Calculated properties

compound	symmetry	case	functional	remark	result	measured
strontium bismuth tantalum oxide (Sr2BiTaO6)	#25	pressurized to 4 GPa	PBEsol	-	maximum distance from Sr to its first-shell neighbors 3.029 Å; change in cell volume -5.579 %	-
intermetallic Zr5Sn3	#193	-	PBEsol	-	average DOS within approximately ±0.4 eV of the Fermi level 0.628 states/eV per atom	-
NiAs2O6	#162	-	PBE	-	net magnetization 0.22 μB per atom	-
hafnium ruthenium vanadium nitride (Hf2Ru2VN5)	#139	-	LDA	-	net magnetization 0.06 μB per atom	-
AgPO3	R3m	-	WC	-	electron band mass 0.42 m0	-
Mg3CdZn4Se8	Pm	-	PBE	-	mean bond length between the Se site and its 4 nearest neighbours 2.554 Å	-
2H-stannic sulfide	#164	biaxial ε∥ = -0.8%, (0001) plane	PET-OMAD-S+D3(BJ) (machine-learned potential)	-	E_strained − E_unstrained 1.230 meV/atom; half-trace of the in-plane stress tensor (compression negative) -1.152 GPa	-
tantalum titanium vanadium carbide (Ta3Ti2V2C7)	#166	biaxial ε∥ = -0.75%, (11-20) plane	PBEsol	-	unit-cell edge length c 51.68 Å; ρ_calc 9.842 g/cc; average distance from each atom to its closest neighbor 2.129 Å; shortest C nearest-neighbour distance 2.084 Å; maximum distance from C to its first-shell neighbors 2.192 Å; lattice strain perpendicular to the (11-20) planes 0.446 %	-
calcium lead zirconium sulfide (CaPbZr2S6)	#25	-	PET-MAD-S 1.6 (machine-learned potential)	-	enthalpy of formation -1.57 eV/atom	-
ordered CsI0.5Br0.5	#123	-	PBEsol	-	lowest zone-center optical phonon frequency (negative if imaginary) 37.33 1/cm; mean high-frequency relative permittivity 3.354; long-wavelength index of refraction (isotropic average) 1.831; birefringence Δn (ne − no) -0.005	-
T′-lanthanum copper oxide	-	-	PBE+D3(BJ)	doubtful	average DOS within approximately ±0.2 eV of the Fermi level 0.132 states/eV per atom	-
TiVC	P3m1	-	PBE	-	volume per atom 11.9 A^3/atom	-
In2GaAlO6	R3	-	MACE-MPA-0 (machine-learned potential)	without LO-TO splitting	highest optical phonon frequency at Γ 631 1/cm	-
zirconium triselenide (ZrSe3)	-	sheet, under an in-plane biaxial strain of -0.8%	PBE	-	EA 5.14 eV	-
hexagonal zinc monosulfide	-	initially wurtzite	PBE	-	energy relative to the R3m (form 1) phase 1.86 meV/atom	-
cobalt ruthenium nickel germanide (CoRuNi2Ge4)	#6	[010] axis strained uniaxially by +1.2%	PBEsol	-	maximum distance from Co to its first-shell neighbors 2.553 Å; average transverse strain -0.425 %	-
rock-salt zirconium(IV) carbide	#225	-	PBEsol	-	volume per atom 12.7 A^3/atom	volume 12.98 Å³/atom (298 K, diffraction)
ottemannite ditin trisulfide	-	biaxial ε∥ = +3%, (010) plane	LDA	-	volume per atom 23.1 A^3/atom	unstrained Sn2S3 (Pnma): volume 23.34 Å³/atom (diffraction)
α-cristobalite SiO2	P41212	-1% uniaxial strain along [001]	PBE	-	E_strained − E_unstrained 0.422 meV/atom; uniaxial normal stress (compression negative) -0.452 GPa	-
Al2Ti4CN	#164	biaxial ε∥ = -1.5%, (0001) plane	PBEsol	-	volume per atom 13.0 A^3/atom	-
ZnCuSi	P-62m	-	PBEsol	without LO-TO splitting	highest optical phonon frequency at Γ 363 1/cm	-
BST 50/50 (BaSrTi2O6)	#225	uniaxial [001] strain of -3%, laterally clamped	CHGNet 0.3.0 (machine-learned potential)	-	E_strained − E_unstrained 10.68 meV/atom; uniaxial normal stress (compression negative) -9.428 GPa	-
CoPd2NiGe4	Pm	at 12 GPa	LDA	-	average DOS within approximately ±0.2 eV of the Fermi level 0.285 states/eV per atom	-
MnSe	P63/mmc	+2.4% biaxial strain in the (11-20) plane	MACE-MPA-0 (machine-learned potential)	not the ground state	volume per atom 20.7 A^3/atom	unstrained MnSe (P63mc): volume 24.70 Å³/atom (diffraction)
TiCo2	P63/mmc	-	r²SCAN	doubtful	net magnetization 0.53 μB per atom	-
α-elemental chromium	-	-	r²SCAN	-	average DOS within approximately ±0.2 eV of the Fermi level 0.602 states/eV per atom; Fermi velocity averaged over the Fermi surface 5.606 10⁵ m/s	-
cobalt vanadium silicide (Co3V2Si4)	#164	-	PBE	-	average DOS within approximately ±0.2 eV of the Fermi level 0.345 states/eV per atom	-
copper gallium iodide (CuGaI4)	#10	-	RPBE+D3	-	calculated energy gap 0.00 eV	-
vanadium(IV) selenide (VSe2)	-	sheet	PBE+rVV10L	-	workfunction 5.02 eV	-
intermetallic CaCdPb	#189	[1-100] axis strained uniaxially by +1%	LAK	-	average DOS within approximately ±0.2 eV of the Fermi level 0.143 states/eV per atom	-
Nb2CN	#166	biaxial ε∥ = -0.75%, (10-10) plane	PBEsol	-	volume per atom 10.7 A^3/atom	-
Mg2GeSiO6	Cc	-	HSE06@PBE	-	calculated minimum direct band gap 5.396 eV	-